With SevenNet-l3i5+D3(BJ) (machine-learned potential), we obtain for HfZrO4 [P-4m2] an enthalpy of formation of -3.48 eV per atom.
Calculations on tetragonal RuHfBa<sub>2</sub>O<sub>6</sub> [P4/mmm] (biaxial ε<sub>∥</sub> = +1.6%, (001) plane) with DFT (LDA) (remark: not the ground state) yield a near-Fermi-level density of states (DOS, window half-width ≈ 0.2 eV) of 0.521 states/eV per atom and a highest spin moment of any atom of 0.002 μB.
Calculations on SnZnO2 [P4/nmm] with PBE+D3(BJ) yield a conduction-band effective mass of 0.38 mₑ.
With PET-OMAD-S (machine-learned potential), we obtain for pyrite-type Bi<sub>2</sub>Pt [Pa-3] a compression modulus of 88 GPa.
Calculations on monoclinic SnGeSi<sub>4</sub>O<sub>12</sub> [C2] (biaxial ε<sub>∥</sub> = -0.8%, (001) plane) with HSE06@PBE yield a calculated minimum direct band gap of 5.713 eV.
Calculations on trigonal ZnSe [P3m1] (lattice parameters set to ZnS values) with DFT-r2SCAN yield a reciprocal of the direction-averaged inverse hole effective mass of 0.308 mₑ. When unstrained ZnSe (F-43m) is measured, the hole mass is 0.6 m_e (density-of-states).
Calculations on TaReSe4 [P-6m2] (at 2 GPa) with revPBE yield a calculated band-gap energy of 0.00 eV.
With DFT-PBE, we obtain for Sn3Pb3Si2 [P3m1] (-1% uniaxial strain along [1-100]) a cell volume per atom of 34.5 Å3/atom.
With DFT (LDA), we obtain for hexagonal ZrVS<sub>2</sub>Te<sub>2</sub> [P-6m2] (lattice parameters set to WZrS<sub>2</sub>Te<sub>2</sub> values) a near-Fermi-level density of states (DOS, window half-width ≈ 0.2 eV) of 0.932 states/eV per atom and a highest spin moment of any atom of 0.000 μB.
Calculations on trigonal ordered MoSe<sub>1.5</sub>Te<sub>0.5</sub> [P3m1] (+2.4% (0001) biaxial strain, out-of-plane dimension fixed) with PBE+D3(BJ) yield a calculated minimum direct band gap of 0.879 eV. As measured, MoSe1.5Te0.5 (alloy, P63/mmc) has an optical gap of 1.42 eV (1 layer, photoluminescence peak).
Calculations on 6H-ZnS (P63mc starting geometry (form 2)) with DFT-PBEsol (remark: doubtful: it includes the strain energy of another functional's geometry) yield a total energy with respect to the P63mc structure (form 1) of -0.23 meV atom⁻¹.
Calculations on Zn3Sb2 [Pn-3m] (at 4.5 GPa) with DFT-r2SCAN yield a cell volume per atom of 23.1 Å3/atom.